Calculated properties

crystal, space group, method, volume per atom [A^3/atom], experimental value
Cu1 F1 S1, "P-1, triclinic", DFT (r2SCAN), 14.1, -
F12 Fr2 Ga3 K1, "R-3m, rhombohedral", DFT (r2SCAN), 16.6, -
Hf1 S3 Sc1, "P-6c2, hexagonal", DFT (r2SCAN), 21.4, -
Cl6 Li1 Pb1 Pu1, "P-31c, trigonal", r2SCAN+rVV10, 27.2, -
Cl5 Cu2 Rb2, "Ima2, orthorhombic", r2SCAN+rVV10, 25.9, -
TaMoB4, Immm, DFT (r2SCAN), 8.9, -
NdB4 (neodymium tetraboride), "P4/mbm, tetragonal", DFT (r2SCAN), 10.8, volume = 10.56 Å³/atom (diffraction)
C7H5N3O, P21/c, r2SCAN+rVV10, 9.9, -
Cr1 F5 Tl2, "P4/mmm, tetragonal", r2SCAN+U, 18.8, -
HfTiB3, Cmcm, DFT (r2SCAN), 10.3, -
Rh (elemental rhodium), "P6_3/mmc, hexagonal", DFT (r2SCAN), 13.7, Rh (Fm-3m): volume = 13.75 Å³/atom (diffraction)
Na3USn2Te6, C2/m, r2SCAN+rVV10, 31.8, -